At the DFT (PBEsol) level, galena (PbS) in Fm-3m shows a polycrystalline shear modulus in the Voigt-Reuss-Hill approximation of 32.27 GPa, an E_VRH of 82.30 GPa, an elastic modulus C11 of 146.5 GPa, an elastic modulus C12 of 18.33 GPa, an elastic modulus C44 of 19.60 GPa and a Poisson's ratio ν_H in the Hill approximation of 0.275. As measured, it has a shear modulus of 27.9 GPa (isotropic average of measured elastic constants), a Young's modulus of 68.95 GPa (polycrystal, resonant ultrasound spectroscopy), a C11 of 127 GPa (galena, single crystal, 298 K), a C12 of 29.8 GPa (300 K), a C44 of 25 GPa (single crystal) and a Poisson's ratio of 0.27 (295 K, Voigt-Reuss-Hill average of measured elastic constants). At the DFT (r2SCAN) level, TiHfZrGeO8 in Pm shows a ρ_calc of 3.911 g/cc, an average nearest-neighbor distance of 1.858 Å, an a-axis length of 6.217 Å, a b-axis lattice constant of 3.873 Å, a lattice constant c of 9.138 Å and an angle β between the conventional lattice vectors a and c of 90.14 °. According to DFT (PBEsol), Ga3In2AlAs6 in P31m has a ρ_calc of 5.186 g/cc, an average nearest-neighbor distance of 2.475 Å, an a-axis length of 7.081 Å, a lattice constant c of 6.748 Å, an average distance from In to its 4 nearest neighbors of 2.604 Å and an average distance from Al to its 4 nearest neighbors of 2.436 Å. At the DFT (r2SCAN) level, CrWGe2Si2 (010) in Amm2 (6.9 Å film) (remark: doubtful) shows an E_surf of 2.0 J/m^2. At the DFT (PBEsol) level, Co2W2BAs in Pmn21 shows a formation enthalpy of -0.2 eV atom⁻¹. According to MS2, CaPd2Ge2 in I4/mmm has a near-Fermi-level density of states (DOS, window half-width ≈ 0.2 eV) of 0.502 states/eV per atom. According to PET-MAD-S 1.6 (machine-learned potential), Ag3Ca3AsP2 in P-62m has a formation enthalpy of -0.9 eV atom⁻¹. According to DFT (PBE), a neutral chlorine vacancy (V(Cl)) (next to 3 Cd) in a sheet of HgCd2Cl6 (27-atom cell, from the pure elements) has an energy of formation of 2.6 eV. At the DFT (r2SCAN) level, ordered AlP0.8As0.2 (100) in Imm2 (5.8 Å film) shows an E_surf of 1.1 J/m^2. According to DFT (PBE), a (010) film of ordered PtGe0.5Si0.5 (about 12 Å thick (on the ordered crystal's own axes), with Sn for the outermost Ge) has a near-Fermi-level density of states (DOS, window half-width ≈ 0.2 eV) of 0.410 states/eV per atom. According to PBE+D3(BJ), a neutral W-on-Mo antisite in WMoS4 in R3m (24-atom cell) has a calculated widest band gap in the vicinity of the Fermi level of 0.836 eV and a calculated electronic gap between occupied and empty levels of 0.836 eV. In the lab, Mo0.5W0.5S2 (R3m) shows an optical gap of 1.87 eV (nanostructure, 1 layer, 295 K, reflectance contrast). According to DFT (PBEsol), Al2GaAs3 (100) in I-4m2 (10.1 Å film) has an average nearest-neighbor distance of 2.447 Å, a separation of the film's two opposite outermost atomic planes of 8.527 Å and a separation of the closest pair of atoms of 2.425 Å. At the DFT (PBE) level, Pt3Pd2La in Cmmm shows a near-Fermi-level density of states (DOS, window half-width ≈ 0.4 eV) of 0.702 states/eV per atom. According to DFT (PBE), a sheet of Ga6Te3Se2S (remark: doubtful: the cell and its end members may not have kept one structure) has an E_mix (reference: Ga2TeSe and Ga2TeS sheets of the same type) of -1.741 meV per atom. According to HSE06@PBE, beta-germanium nitride has a calculated direct band gap of 3.430 eV. At the PBE0@PBE level, Al3GaAs3Sb (010) in Cm (6.1 Å film) (remark: doubtful: the step to a band edge, which was taken from another method's bands, may not hold here) shows a calculated E_gap of 1.3 eV.